Simulation summary

Ga3AlN4 in P3m1, (11-20) surface, 7.9 Å film by DFT-PBEsol => ionization energy 5.80 eV
tetragonal LaSi2NbO8(100) surface in I-4m2, 10.3 Å thick by HSEsol => ionization energy 8.11 eV
HfNbCrN3 in P3m1, (11-20) surface, 9.5 Å film by DFT-r2SCAN (remark: doubtful) => ionization energy 3.49 eV
wurtzite AlAs in P63mc, (11-20) surface, 4.0 Å film by DFT-PBEsol => ionization energy 5.75 eV [measured: AlAs (F-43m): ionisation energy = 6 eV]
monoclinic tantalum niobium oxide TaNbO5(010) surface in Cm, 7.7 Å thick by AM05 => ionization energy 6.20 eV
rhombohedral lithium bismuth niobium oxide Li2BiNbO6(11-20) surface in R-3, 7.7 Å thick by HSE06@PBE => ionization energy 8.30 eV
rhombohedral ordered Sn0.5Ge0.25Si0.25(11-20) surface in R3m, hydrogen-terminated film, 8.7 Å thick by DFT-PBEsol => ionization energy 4.55 eV
alpha-PbO2-type tin dioxide(100) surface, 7.2 Å thick by HSE06@PBE => ionization energy 9.31 eV [measured: SnO2 (rutile, P42/mnm): ionisation energy = 8.5 eV]
4H-germanium(0001) surface, hydrogen-terminated film, 19.7 Å thick by DFT-HSE06 => ionization energy 4.60 eV
vacancy-ordered double perovskite rubidium hexabromostannate(111) surface, 12.7 Å thick by DFT (LDA) => ionization energy 6.15 eV
monoclinic ordered Hf0.5Ti0.5O2(001) surface in P2/c, 10.2 Å thick by DFT-r2SCAN => ionization energy 7.08 eV
Al4P3As in Cm, (010) surface, 5.9 Å film by DFT-PBE => ionization energy 5.51 eV
W3Te2S4, sheet by PBEsol+SOC => ionization energy 4.84 eV
trigonal GeSi5(11-20) surface in P3m1, hydrogen-terminated film, 5.9 Å thick by DFT-PBE => ionization energy 4.84 eV
cesium oxide (Cs2O), (11-20)-oriented film, ~8 Å thick by DFT-r2SCAN => ionization energy 1.90 eV
orthorhombic zinc metatitanate (ZnTiO3) in Pna21, (010) facet, 5.1 Å thick by PBE+U => ionization energy 6.37 eV
cubic hafnium nickel silicide HfNiSi(110) surface in F-43m, 4.0 Å thick by DFT-PBE => ionization energy 3.94 eV
ferroelectric orthorhombic zirconia(100) surface, 10.6 Å thick by DFT-PBE (remark: doubtful: the cells may differ in a second way, such as a distortion that only some of them made, so their differences needn't come from the stated change) => ionization energy 7.08 eV
zinc selenide (ZnSe), (110) facet, 12.0 Å thick by TPSS => ionization energy 5.70 eV [measured: ionisation energy = 6.82 eV ((110) face, photothreshold)]
α-tin monoxide, 2D sheet, 3 layers thick by DFT (LDA) => ionization energy 4.34 eV [measured: SnO (P4/nmm): ionisation energy = 4.65 eV (film, p-type, measured in air, photoelectron spectroscopy in air)]
NaLaO2 in I41/amd, (110) surface, 10.2 Å film by DFT-PBE => ionization energy 3.53 eV
monoclinic Bi4SSeTe4 in C2/m, 2D sheet, thickness 1 layer by DFT (LDA) => ionization energy 5.61 eV
GeSiCSn in P3m1, (11-20) surface, 3.7 Å film by DFT-PBEsol => ionization energy 4.82 eV
rutile TiO2 in P42/mnm, (100) surface, 13.8 Å film by DFT-PBE => ionization energy 7.62 eV [measured: TiO2 (P42/mnm): ionisation energy = 8 eV ((110) face)]
rock-salt LiCl in Fm-3m, (110) surface, 10.7 Å film by DFT-r2SCAN => ionization energy 7.04 eV
alpha-vanadium pentoxide(010) surface in Pmmn, 11.6 Å thick by DFT-PBEsol => ionization energy 6.66 eV
trigonal ordered GaSe0.5S0.5 in P-3m1, 2D sheet, 3 layers thick by PBEsol+D3(BJ) (remark: doubtful) => ionization energy 5.63 eV
trigonal ordered Ga0.5Al0.5N(11-20) surface in P3m1, 9.4 Å thick by DFT-PBEsol => ionization energy 5.87 eV
ZrSnSSe3 in Cm, sheet, 1 layer by DFT (LDA) => ionization energy 6.18 eV
hexagonal lithium antimonide(0001) surface in P63/mmc, 12.5 Å thick by DFT-PBE => ionization energy 3.11 eV [measured: Li3Sb (α, Na3As type, P63/mmc): ionisation energy = 3.9 eV (photoemissive threshold)]
lead tin oxide PbSn3O4, antimony at the lead position in a sheet, 1 out of 4 by DFT-HSE06 => ionization energy 2.41 eV
orthorhombic ordered W0.5Mo0.5O3 in Pmn21, 2D sheet, 2 layers thick by rev-vdW-DF2 => ionization energy 9.02 eV